Computed values

| compound | symmetry | system | lab value | theory | remark | volume [Å3/atom] |
|---|---|---|---|---|---|---|
| CuZnHgBSe4 | I-4 | - | - | PBEsol | - | 20.5 |
| Hg5Cd2Te7 | R3m, #160 | - | - | PBEsol | - | 34.4 |
| K2NiF4-type ZrBa2O4 | - | - | volume 17.16 Å³/atom (diffraction) | r2SCAN+D3(BJ)-ATM | - | 16.8 |
| Zn2MgSr | Amm2, #38 | - | - | HSEsol | - | 24.5 |
| MgTe | P4_2/mnm, #136 | pressurized to 4 GPa | MgTe (P63mc) at ambient pressure: volume 33.00 Å³/atom (diffraction) | PET-OMat-S (machine-learned potential) | - | 24.8 |
| ZnGeN2 | R-3m | -1% biaxial strain in the (10-10) plane | unstrained ZnGeN2 (Pna21): volume 11.40 Å³/atom (diffraction) | SevenNet-l3i5 (machine-learned potential) | - | 9.9 |
| RuW2Ta3 | P4/mmm, #123 | - | - | optB88-vdW | - | 16.6 |
| Cr5Ti | C2/m, #12 | - | - | PBEsol | - | 11.8 |
| Ir3Pt | Cmmm, #65 | - | - | OFR2 | - | 14.4 |
| RhZnScO4 | Imma, #74 | +1.5% biaxial strain parallel to (100) | - | r2SCAN+D3(BJ) | - | 11.4 |
| ordered In0.5Ga0.5As0.5Sb0.5 | R3m, #160 | - | - | PBEsol | - | 28.6 |
| BiOsBa2O6 | R-3, #148 | pressurized to 6 GPa | - | vdW-DF2 | not the ground state | 16.1 |
| CuSb2 | Pnnm, #58 | - | - | HSE06 | - | 23.1 |
| AlIn5P6 | P3m1, #156 | - | - | HISS | - | 24.3 |
| SnFe | Cmmm, #65 | - | SnFe (P6/mmm): volume 18.15 Å³/atom (diffraction) | SevenNet-l3i5 (machine-learned potential) | - | 18.0 |
| ScAlN2 | R-3m | - | - | PBEsol | - | 9.7 |
| GaZn2Pd4Mg | P4/mmm, #123 | - | - | r2SCAN | - | 14.4 |
| ordered MgS0.25Te0.5Se0.25 | Pm, #6 | - | - | TM | - | 28.3 |
| ordered In0.25Al0.75P0.25As0.75 | Pmm2, #25 | pressurized to 4 GPa | - | r2SCAN+D3(BJ)-ATM | - | 22.2 |
| α-Ti | P6_3/mmc, #194 | +2% [0001] uniaxial strain | unstrained Ti (P63/mmc): volume 17.64 Å³/atom (diffraction) | GFN1-xTB (tight binding) | - | 18.4 |
| ordered TiTa0.5Nb0.5C2 | Pmm2, #25 | - | - | LDA | - | 10.3 |
| In2B4As3Bi3 | P3m1, #156 | - | - | LDA | - | 21.3 |
| GeSbTe3 | R3m, #160 | -2.4% [1-100] uniaxial strain | - | r2SCAN+rVV10 | - | 30.0 |
| Re7Os | P-6m2 | - | - | PBEsol | - | 14.5 |
| HgAg2GeSe3Te | Cm, #8 | - | - | optPBE-vdW | - | 29.2 |
| ordered Ge0.5Si2.5N4 | F-43m, #216 | -0.8% [111] uniaxial strain | - | r2SCAN | - | 8.4 |
| V4N3 | I4/mmm, #139 | - | - | HSE06 | - | 9.1 |
| Ta4Nb3HfGe4 | Amm2, #38 | - | - | r2SCAN | - | 17.5 |
| Al2Ga4PSb5 | P3m1, #156 | - | - | HSE06 | - | 27.6 |
| HfRu2Si2 | I4/mmm | - | - | TM | - | 15.2 |
| L12 CrPt3 | Pm-3m | -0.75% biaxial strain in the (001) plane | unstrained CrPt3 (Pm-3m): volume 14.52 Å³/atom (diffraction) | LDA | - | 13.9 |
| ordered Hf0.5Ti0.5Ga | P4/mmm, #123 | - | - | r2SCAN+rVV10 | - | 16.6 |